Simulation summary

According to MGGAC, Li₃CeSb₂ in P-3m1 (+3.6% shear deformation between [11-20] and [1-100]) has an onset of strong absorption (10 per μm) of 1.526 eV, a reflectance at 589 nm of 37.84 %, a refractive index at 589 nm of 3.724, an extinction coefficient at 589 nm of 1.285, a refractive index at 193 nm of 1.896 and an extinction coefficient at 193 nm of 2.341. According to r²SCAN, Co₂Fe₂PtNi₃ in I4mm has a calculated band gap of 0.00 eV. At the PET-OMat-S (machine-learned potential) level, CrTi₅HfN₇ in R3m shows a shear modulus (Hill average) of 152.2 GPa, a Young's modulus (Hill average) of 381.7 GPa, an elastic constant C11 of 467.7 GPa, an elastic constant C12 of 161.4 GPa, an elastic constant C13 of 167.0 GPa and an elastic constant C33 of 406.2 GPa. Experiment gives Mn3Sn (P63/mmc) an ordered moment of 2.54 μB (single crystal, for Mn, single-crystal neutron diffraction at 300 K). According to BEEF-vdW, Mn₃Sn in Fm-3m (remark: not the ground state) has a density of states within about 0.2 eV of the Fermi level of 0.876 states/eV per atom, a mean Fermi velocity of 2.109 10⁵ m/s, a spin polarisation near the Fermi level of 42.44 %, a largest spin moment on one atom of 2.886 μB and an energy relative to the P63/mmc structure of 60.12 meV/atom. According to optB88-vdW, hexagonal Mg2Ni in P6222 (+0.75% shear strain between [11-20] and [1-100]) has a calculated band gap of 0.00 eV. According to HSE06, MoIr₂ in P6/mmm (constrained to the MoNi₂ lattice) has a density of states within about 0.2 eV of the Fermi level of 0.459 states/eV per atom. At the HSE06 level, FeIn₂S₄ (iron thioindate) in I-4 (under biaxial strain of -1.5% in the (110) plane, other dimensions fixed) shows a net moment of 0.57 μB per atom. According to MACE-MPA-0 (machine-learned potential), ScSi (scandium monosilicide) in Pnma has a bulk modulus of 94 GPa. According to BEEF-vdW, NbCoCu4 in F-43m (+1.5% biaxial strain in the (001) plane) has an energy relative to the unstrained cell of 4.621 meV/atom and a mean in-plane stress, positive in tension of 3.911 GPa. At the r²SCAN level, 2H-LiTaS₂ (uniaxial strain ε = -0.5% along [1-100]) shows a calculated band gap of 0.88 eV. At the DD-r2SCANH level, ZnAl₂SnN₄ in I-42m shows a calculated smallest direct gap of 3.294 eV. At the PBEsol level, Ru₆Cu₂IrCo₆ in Cm ([001] axis strained by +1.6%, remaining dimensions unchanged) (remark: not the ground state; doubtful: two programs disagree under PBEsol) shows a net moment of 0.48 μB per atom.